Calculated properties

orthorhombic TiNbGe2 (Cmmm), at 5 GPa by MACE-MPA-0 (machine-learned potential) -> atomic volume 16.0 Å^3/atom
CoSbS (P213), -0.5% uniaxial strain along [001] by PET-OMAD-S (machine-learned potential) -> atomic volume 15.9 Å^3/atom [lab value: unstrained CoSbS (Pmn21): volume = 17.15 Å³/atom (diffraction)]
tetragonal CdZnTe2 (I4/mcm) by GGA-PBEsol -> atomic volume 24.7 Å^3/atom
tetragonal PbSiGe2 (P-4m2), -3% uniaxial strain along [110] by GGA-PBEsol -> atomic volume 25.6 Å^3/atom
tetragonal MnFeNi6 (P4/mmm), -1.5% biaxial strain in the (110) plane by MEAM (force field) -> atomic volume 11.1 Å^3/atom
tetragonal TiIrCo2 (P4/mmm), +0.5% biaxial strain in the (110) plane by MACE-MPA-0 (machine-learned potential) -> atomic volume 12.8 Å^3/atom
monoclinic Sn4SSe3 (Pm), -1% uniaxial strain along [001] by rev-vdW-DF2 -> atomic volume 26.6 Å^3/atom
Fe3AuNi8 (Pmmm) by EAM (force field) -> atomic volume 11.6 Å^3/atom
tetragonal KLiPbN2 (P-4m2) by GGA-PBE -> atomic volume 19.3 Å^3/atom
layered perovskite KLaTiO4 by TPSS -> atomic volume 14.4 Å^3/atom [lab value: volume = 14.20 Å³/atom (298 K, diffraction)]
cubic AlCu (Pm-3m) by r2SCAN meta-GGA -> atomic volume 12.9 Å^3/atom [lab value: AlCu (C2/m): volume = 14.03 Å³/atom (diffraction)]
Pb2HfGeSi2N8 (Cm) by MACE-MPA-0 (machine-learned potential) -> atomic volume 11.8 Å^3/atom
AlGa2As3 (P3m1) by GFN1-xTB (tight binding) -> atomic volume 23.2 Å^3/atom
TiCl4 (P2/c) by DFT-LDA -> atomic volume 22.1 Å^3/atom [lab value: TiCl4 (P21/c): volume = 29.62 Å³/atom (150 K, diffraction)]
Ga2Si2O7 (Fd-3m), at 6 GPa by GGA-PBEsol -> atomic volume 8.5 Å^3/atom
TiPtSi (Pnma) by SevenNet-l3i5 (machine-learned potential) -> atomic volume 15.0 Å^3/atom
alpha-moly disilicide (I4/mmm) by optB88-vdW -> atomic volume 13.9 Å^3/atom [lab value: volume = 13.42 Å³/atom (diffraction)]
monoclinic Si5Ge7 (Cm), at 3 GPa by PET-OMAD-S (machine-learned potential) -> atomic volume 20.7 Å^3/atom
orthorhombic Ni2CuSn (Ama2), -0.5% biaxial strain in the (001) plane by GGA-PBE -> atomic volume 13.5 Å^3/atom [lab value: unstrained Ni2CuSn (Fm-3m): volume = 13.05 Å³/atom (diffraction)]
RuCoAl2 (P4/mmm) by vdW-DF-cx -> atomic volume 12.6 Å^3/atom
triclinic SbAsNb2O8 (P1) by PET-OMat-S (machine-learned potential) -> atomic volume 13.9 Å^3/atom
trigonal TiTa3Co8 (P3m1) by MACE-MPA-0 (machine-learned potential) -> atomic volume 12.7 Å^3/atom
Tb2Co2Tl (C2/c) by GGA-PBE -> atomic volume 20.4 Å^3/atom
orthorhombic InGaAlP3 (Imm2) by GGA-PBE -> atomic volume 22.7 Å^3/atom